Calculated properties

In₃AlGa₂As₆ (space group P31m) / r²SCAN / computed band-gap energy: 0.45 eV
ordered CdS₀.₅Se₀.₅ (space group R3̄m) / r²SCAN / computed band-gap energy: 0.22 eV
Ba₂ZrSnO₆ (space group Fm3̄m) / HSE06@PBE / computed band-gap energy: 6.06 eV; vs observed: BaZr0.5Sn0.5O3 (alloy, Pm-3m): band gap 4.2 eV (UV-vis diffuse reflectance at room temperature)
AgCuBr2 (space group R-3m) / HSE06+D3(BJ) / computed band-gap energy: 1.80 eV